Formula	Space group	System	Theory	Remark	Result	measured
Al2 Ca1 Si2	#164	-	DFT (LDA)	-	volume per atom 20.1 Å³ per atom	volume = 21.11 Å³/atom (diffraction)
Ga2AlN3	I-4m2	-1% biaxial strain in the (001) plane	DFT-PBEsol	-	bulk modulus B_0 201 GPa	-
ZrTaGe2	P4/mmm	-	DFT-PBEsol	-	c13 37.88 GPa; c33 355.2 GPa; c44 28.95 GPa; intraband plasma frequency ω_p (isotropic average) 4.333 eV; Drude ħω_p (ab-plane component) 4.236 eV; Drude plasma energy ħω_p along the c axis 4.521 eV	-
Na	#229	at 2 GPa	DFT-r2SCAN	-	volume per atom 31.3 Å³ per atom	Na (Im-3m) at ambient pressure: volume = 37.98 Å³/atom (78 K, diffraction)
Al2 Ru1 Ti1	#216	-	DFT-PBE	-	ΔH_f -0.56 eV/atom	-
rock-salt TiN	Fm-3m	+2.4% uniaxial strain along [111], other dimensions held	optB88-vdW	-	ρλ figure of merit for basal-plane transport 6.051 10⁻¹⁶ Ω m²; product of resistivity and electron mean free path along the c direction 6.448 10⁻¹⁶ Ω m²; E_strain 7.713 meV/atom; uniaxial tensile stress (negative in compression) 11.33 GPa	-
B1 InN	-	-	DFT-r2SCAN	-	volume per atom 12.6 Å³ per atom	InN (P63mc): volume = 15.39 Å³/atom (diffraction)
rock-salt BaTe	-	-1% equibiaxial strain in (110)	PBE+D3(BJ)	doubtful	average electron effective mass 0.28 mₑ	-
CuPt-type PtAg	-	-	DFT (LDA)	-	near-Fermi-level density of states (DOS, window half-width ≈ 0.2 eV) 0.417 states/eV per atom; average v_F 8.207 10⁵ m/s	-
Ca3 Cl3 P1	#221	-	SCAN	-	calculated band gap 2.18 eV	-
C2 Mo1 V1	#164	-	DFT-PBEsol	-	volume per atom 9.7 Å³ per atom	-
Ti2ZrC3	I4/mmm	on the lattice of Ti2VC3	DFT-PBEsol	-	mean nearest-neighbour (NN) spacing 2.049 Å; mean distance between the zirconium site and the 6 closest atoms 2.137 Å	-
3C-SiC	-	-	DFT-PBE	-	calculated band gap 1.37 eV	band gap = 2.39 eV (3C)
Ga1 N3 Sc2	#139	-	DFT-PBEsol	-	hole effective mass m_h* harmonically averaged over directions 0.342 mₑ; modulus of rigidity (Hill average) 145.7 GPa; isotropic Young's modulus in the Voigt–Reuss–Hill (VRH) scheme 355.2 GPa; c11 421.6 GPa; c12 69.43 GPa	-
hexagonal Li3P	P63/mmc	-	PBEsol+D3	-	volume per atom 14.0 Å³ per atom	volume = 14.63 Å³/atom (167 K, diffraction)
wurtzite AlN	-	+2% equibiaxial strain in (0001)	DFT-PBEsol	-	average electron effective mass 0.29 mₑ	-
S1 Sn1	#131	-	DFT-PBEsol	-	lowest optical-branch frequency at the BZ center (negative for an imaginary mode) -66.12 cm^-1	-
δ′-LiAl3	-	-	DFT-PBEsol	-	c44 42.79 GPa; ν (Hill average) 0.234; longitudinal acoustic velocity (polycrystalline average) 7.425 km/s; aggregate shear-wave velocity V_S 4.378 km/s; θ_D from the mean sound velocity 573.0 K	-
3C-Ag	-	-	SCC-DFTB (tight binding)	-	volume per atom 19.3 Å³ per atom	volume = 17.05 Å³/atom (293 K, diffraction)
zinc-blende InSb	-	-	DFT-PBEsol	-	volume per atom 34.7 Å³ per atom	volume = 33.85 Å³/atom (diffraction)
cubic BaF2	#225	-	PBE+D3(BJ)	-	volume per atom 20.2 Å³ per atom	volume = 19.86 Å³/atom (diffraction)
O3 Se1 Sr4	#221	-	DFT-PBEsol	-	density 4.744 g cm⁻³; mean nearest-neighbour (NN) spacing 2.754 Å; cell length a 5.508 Å; average distance between O and its 6 nearest neighbours 2.754 Å; average distance between Se and its 6 nearest neighbours 2.754 Å	-
F1 K1	#225	(001)-plane biaxial strain: +2%, cell clamped out of plane	WC	-	calculated minimum direct band gap 6.055 eV	unstrained F1 K1 (rocksalt, Fm-3m): band gap = 10.7 eV
B1 CaS	-	-	DFT-PBEsol	-	volume per atom 22.4 Å³ per atom	volume = 23.03 Å³/atom (diffraction)
Li1 O3 Ta1	#182	-	PET-OMAD-S (machine-learned potential)	-	bulk modulus B_0 184 GPa	Li1 O3 Ta1 (trigonal, R3c): bulk modulus = 126.36 GPa (298 K, adiabatic, Hill average of single-crystal elastic constants)
Al1 B1 N2	#160	-1.6% equibiaxial strain in (0001)	HSE06@PBE	-	calculated band gap 4.33 eV	-
As1 Li2 P1 Zn2	#115	1:1 superlattice	PET-MAD-S 1.6+D3(BJ) (machine-learned potential)	doubtful	lattice thermal conductivity at 300 K, averaged over x, y and z 8.998 W/m·K; 300 K lattice thermal conductivity (LTC) transverse to the c axis 9.270 W/m·K; κ_L along the c axis at 300 K 8.456 W/m·K; average κ_L at 300 K (isotopically pure) 9.170 W/m·K	-
WMo2	P-3m1	-	BLYP	-	volume per atom 16.5 Å³ per atom	-
MgO	Fm-3m	+1.6% uniaxial strain along [001], other dimensions held	rev-vdW-DF2	-	hole effective mass m_h* harmonically averaged over directions 0.849 mₑ; E_strain 2.022 meV/atom; uniaxial tensile stress (negative in compression) 4.172 GPa	-
KLiTe	P4/nmm	-	DFT (LDA)	-	average electron effective mass 0.23 mₑ	-
C2 Si1 W1	#160	-	DFT-PBE	-	calculated band gap 0.00 eV	-
chalcopyrite LiAlTe2	-	-	DFT-PBEsol	-	θ_D from the mean sound velocity 187.7 K	-